When inverse spinel cupric ferrite in Imma, orthorhombic is calculated with B3LYP, the ΔEf is -1.49 eV/atom. Experiment gives CuFe2O4 (tetragonal, I41/amd) a formation enthalpy of -969 kJ/mol (298 K).
When cristobalite-like boron orthophosphate (on the r2SCAN structure) is calculated with r2SCAN with independent particles and r2SCAN's gap, at long wavelengths, the index of refraction is 1.61 and the optical birefringence is 0.0134. In experiments on it, the refractive index is 1.597 (high-cristobalite type, at 589 nm, mean index) and the size of the birefringence is 0.0052 (at 1014 nm).
When half-Heusler LaPdBi is calculated with RPBE, the ΔEf is -0.98 eV/atom.
We ran r2SCAN on arsenic anhydride in P2_12_12_1, orthorhombic and found that its a-axis lattice constant is 4.643 Å, its cell length b is 8.490 Å and its c-axis length is 8.692 Å. In experiments on it, a = 4.626, b = 8.449, c = 8.646 Å (diffraction, on the paper's own axes).
When iron(II) orthosilicate in Pnma, orthorhombic is calculated with rVV10, the calculated VBM–CBM gap is 0.09 eV.
We ran HISS on Na2In2GeS6 in Cc (on the r2SCAN+rVV10 structure) and found that its calculated minimum direct band gap is 3.87 eV. In the lab, it shows a band gap of 3.17 eV (powder, 298 K, UV-vis diffuse reflectance).
When Cu2ZnSnS4 in I-4 is calculated with HSE06, the average volume per atom is 20.2 Å³ per atom. As measured, it has a volume of 20.02 Å³/atom (293 K, diffraction).
When the thallium lead telluride Tl4PbTe3 in I4/mcm, tetragonal is calculated with rev-vdW-DF2, the a-axis lattice constant is 8.898 Å and the c-axis length is 13.236 Å. When it is measured, a = 8.841 Å (tetragonal).
We ran LDA on barium boride in Pm-3m, cubic and found that its C33 is 416 GPa, its C44 is 114 GPa and its C66 is 114 GPa.
We ran revPBE+D3 on ZrIr intermetallic in Pm-3m, cubic and found that its spin magnetic moment μS on the iridium atom is 0.00 μ_B.
We ran PBE on CsCl-type LaAg in Pm-3m and found that its ΔEf is -0.27 eV/atom.
When L12 CoPt3 is calculated with vdW-DF-cx, the average volume per atom is 14.2 Å³ per atom. In the lab, it shows a volume of 14.06 Å³/atom (diffraction).
We ran rev-vdW-DF2 on In2BP3O12 in P6_3/m, hexagonal and found that its average volume per atom is 12.7 Å³ per atom. Experiment gives it a volume of 12.42 Å³/atom (293 K, diffraction).
When CsSCN in Pnma is calculated with r2SCAN, the a-axis lattice constant is 8.044 Å, the cell length b is 6.309 Å and the c-axis length is 8.417 Å. As measured, it has a = 7.978, b = 6.332, c = 8.332 Å (diffraction, on the paper's own axes).
When B1 silver monochloride is calculated with HSEsol, the isotropic shear modulus is 9.50 GPa, the polycrystalline elastic modulus E is 26.9 GPa, the ν (polycrystalline) is 0.416, the C11 is 73.6 GPa, the C12 is 42.9 GPa and the C13 is 42.9 GPa. Experiment gives it a shear modulus of 8.1 GPa (rocksalt), a Young's modulus of 20 GPa, a Poisson's ratio of 0.415 (rock salt, 293 K, Hill average of single-crystal constants, ultrasonic pulse), a C11 of 60.1 GPa (NaCl type, single crystal, 298 K) and a C12 of 36.2 GPa (single crystal, 293 K, ultrasonic).
We ran rev-vdW-DF2 on scheelite-type zirconium orthogermanate and found that its calculated VBM–CBM gap is 3.86 eV.
We ran HSE06 on huntite-type gadolinium ferroborate and found that its average volume per atom is 10.0 Å³ per atom. When it is measured, the volume is 9.87 Å³/atom (297 K, diffraction).
When epsilon-tellurium(IV) iodide is calculated with BLYP (remark: it relaxed far from the starting structure), the a-axis lattice constant is 28.427 Å and the c-axis length is 19.836 Å. As measured, it has a = 16.12, c = 11.2 Å (tetragonal, X-ray diffraction).
We ran rev-vdW-DF2 on half-Heusler HfCoSb and found that its a-axis lattice constant is 6.032 Å. In experiments on HfCoSb (F-43m), a = 6.038 Å.
We ran r2SCAN+D3 on magnesium gallium sulfide in C2/c, monoclinic and found that its average volume per atom is 20.6 Å³ per atom. Experimentally, it has a volume of 20.81 Å³/atom (diffraction).
We ran r2SCANh on CuB2O4 in I-42d and found that its ΔEf is -2.15 eV/atom.
We ran rev-vdW-DF2 on chromous orthosilicate in Fddd, orthorhombic (remark: in its own antiferromagnetic order) and found that its net spin moment is 0.00 μB per atom.
When YCd4O(BO3)3 in Cm, monoclinic is calculated with vdW-DF2, the a-axis lattice constant is 8.126 Å, the cell length b is 16.188 Å, the c-axis length is 3.574 Å and the β angle is 100.18 deg.
We ran r2SCAN on A15-type V3Ge and found that its crystal cohesive energy is 4.86 eV/atom.